| Crystal | Space group | Case | Method | Remark | Result | experiment |
|---|---|---|---|---|---|---|
| RbCuZrSeS2 | Cmcm | elements: metals | HSE06 | - | energy of the cheapest swap of two unlike atoms 2.16 eV | - |
| Th2GeTe | R-3m | (10-14) face | r²SCAN | - | surface energy 0.80 J/m² | - |
| K2Pb2O3 | I2_13 | - | HSE06 | - | volume 22.1 Å³ per atom | volume 21.31 Å³/atom (diffraction) |
| HfGeTe4 | Cmc2_1 | - | r2SCAN+D4 | - | volume 30.1 Å³ per atom | volume 29.03 Å³/atom (290 K, diffraction) |
| ScNbO4 (scandium niobate) | Cmcm | - | r²SCAN | - | shear modulus 41 GPa; Young's modulus 104 GPa | - |
| CaMnSiH | P4/nmm | - | r²SCAN | - | density 3.28 g/cm³; cohesive energy 3.54 eV/atom; states at Fermi level 0.239 per eV per atom | - |
| Cu3Mg2SbO6 | C2/m | (100) face | r²SCAN | - | surface energy 1.04 J/m² | - |
| BaO (barium oxide) | P6_3/mmc | - | r²SCAN | - | calculated band gap 2.77 eV | BaO (Fm-3m): band gap 3.8 eV |
| TiTa2C2 | R-3m | - | r²SCAN | - | bulk modulus 262 GPa | - |
| MgHf3B8 | P6/mmm | (0001) face | r²SCAN | - | surface energy 3.64 J/m² | - |
| CsGa2RuO6 | Cmcm | - | HSE06 | - | calculated least direct gap 2.47 eV | - |
| Sr2La4Al6O16(O2) | Pm | - | r²SCAN | - | energy of formation -3.35 eV per atom | - |
| TaSbO4 | Pnna | - | r²SCAN | - | energy of formation -2.42 eV per atom | - |
| BaMn6O12 | C2/m | - | r2SCAN+U | - | calculated band gap 0.87 eV | - |
| Ba4Be4Ge19 | R3c | - | r²SCAN | - | net moment 0.00 μB per atom | - |
| MgBe12C5N2 | P-3m1 | - | r2SCAN+rVV10 | - | energy of formation -0.53 eV per atom | - |
| Ir3BeSi2 | P-3m1 | (0001) face | r²SCAN | perhaps lowered by a distortion | surface energy 0.57 J/m² | - |
| Y5Bi18IrO36 | P-3 | - | HSE06 | - | calculated band gap 2.39 eV | - |
| Ru11HIO47 | P1 | - | HSE06 | - | calculated band gap with spin-orbit coupling 2.21 eV | - |
| BaSrMgMoO6 | F-43m | (210) face | r²SCAN | - | surface energy 1.19 J/m² | - |
| Rb2SnTe3 | C2/m | - | r2SCAN+rVV10 | - | net moment 0.00 μB per atom | - |
| RuIrSbTeS2 | P2_1 | - | HSE06 | - | calculated band gap 1.40 eV | - |
| CoIrSi2 | P2_1/m | (011) face, spin polarization neglected | r²SCAN | - | surface energy 1.81 J/m² | - |
| Al8SnO14 | C2/m | - | r²SCAN | - | density 4.01 g/cm³; energy above competing phases 102 meV/atom; cohesive energy 6.14 eV/atom | - |